Calculated properties

monoclinic GeSi2N4 (Pm, no. 6) | HSE06@PBE | theoretical direct gap E_g,dir 5.305 eV
trigonal Sr2CaO3 (strontium calcium oxide) (P-3m1, no. 164), -1.2% biaxial strain parallel to (0001) | HSEsol | theoretical direct gap E_g,dir 4.977 eV
monoclinic Al4B3P7 (Cm, no. 8), -0.5% biaxial strain parallel to (001) | PBE+D3 | theoretical direct gap E_g,dir 0.909 eV
NbRhS4, sheet | DFT-PBEsol | theoretical direct gap E_g,dir 0.213 eV
Cd5Se3Te2 (Imm2), +1.12% shear strain between [100] and [001] | DFT-PBE | theoretical direct gap E_g,dir 0.248 eV; vs experimental value: CdSe0.6Te0.4 (hexagonal, P63mc): band gap 1.55 eV (film, optical absorption)
cubic perovskite CaSnO3 | DFT-r2SCAN | theoretical direct gap E_g,dir 3.590 eV
triclinic YLaSiGeO7 (P1, no. 1), +2.4% biaxial strain parallel to (010) | DFT-PBEsol | theoretical direct gap E_g,dir 4.257 eV
hexagonal ordered AlSe0.5S0.5 (P-6m2, no. 187) | PBE+D3 | theoretical direct gap E_g,dir 2.340 eV